Computed values

LiBC (lithium borocarbide) (space group P6₃/mmc, hexagonal) by r²SCAN → calculated band gap 1.1 eV
Y₂Co₂Al (space group Immm, orthorhombic) by PBEsol+DMFT at 600 K with a fixed double counting, paramagnetic → paramagnet's gap by DMFT 0.0 eV, mass enhancement by DMFT 1.47, electronic heat capacity coefficient γ by DMFT, per formula unit 19.2 mJ/(mol K²), largest instantaneous local moment along one axis by DMFT 1.47 μB, paramagnet's largest lasting local moment along one axis by DMFT 0.38 μB
alpha-Sr₂VO₄ by PBEsol+DMFT at 600 K → magnetic ions' share of the states at the poorer edge of that gap 0.00 %
Tl₂Sn₂S₅ (space group C2/c, monoclinic) by HSE → calculated least direct gap 2.19 eV, calculated band gap with spin-orbit coupling 2.10 eV [measured: band gap = 1.17 eV]
MnNbF₆ (space group Fm-3m, cubic) by r²SCAN+U → volume 17 Å³ per atom [measured: MnNbF6 (R-3): volume = 15.07 Å³/atom (4 K, diffraction)]
Mg₂SnSiN₄ (space group I-42m, tetragonal) by AFQMC on the volume (with the RPA's size correction) → bulk modulus by AFQMC 163.3 GPa, volume by AFQMC 12.07 Å³ per atom, correction by AFQMC to the volume 0.1 %
Ba₂AsCl (space group R-3m, rhombohedral) by diffusion Monte Carlo on cohesion (with LDA's fixed nodes, against r²SCAN+rVV10) → correction by diffusion Monte Carlo to the cohesive energy -0.22 eV per atom
wurtzite BeO (space group P63mc) by derived from r²SCAN and from the RPA on formation and cohesion (on r²SCAN's orbitals) → excess of the RPA's formation energy over the functional's -0.092 eV per atom